Computed values

We ran DFT-r2SCAN on Ta4Ru5Zn [P4/mmm] and found that its volume magnetization μ_0M is 0.083 T and its spin polarization at the Fermi level is 52 %.
We ran DFT-r2SCAN on LaY2Mg5 [I4/mmm] and found that its volume magnetization μ_0M is 0.025 T and its spin polarization at the Fermi level is 29 %.
When MgNiFe4O8 [C2/m] is calculated with r²SCAN+U, the volume magnetization μ_0M is 0.16 T. In experiments on MgNiFe4O8 (alloy, Fd-3m), the saturation moment per atom is 0.2132 μB (nanostructure, 5 K, SQUID saturation magnetization).
When Pd3Ag [I4/mmm] is calculated with DFT-r2SCAN, the volume magnetization μ_0M is 0.12 T and the spin polarization at the Fermi level is -57 %.
When LaScZn2 [P4/mmm] is calculated with DFT-r2SCAN, the volume magnetization μ_0M is 0.067 T and the spin polarization at the Fermi level is 3 %.
When Fe2Pd8Bi [C2/m] is calculated with DFT-r2SCAN, the volume magnetization μ_0M is 0.57 T and the spin polarization at the Fermi level is -44 %.
We ran r²SCAN+U on CaMoF5 [C2/c] and found that its volume magnetization μ_0M is 0.31 T.
When Rb2Ac2NpS6 [C2/m] is calculated with r²SCAN+rVV10, the volume magnetization μ_0M is 0.095 T.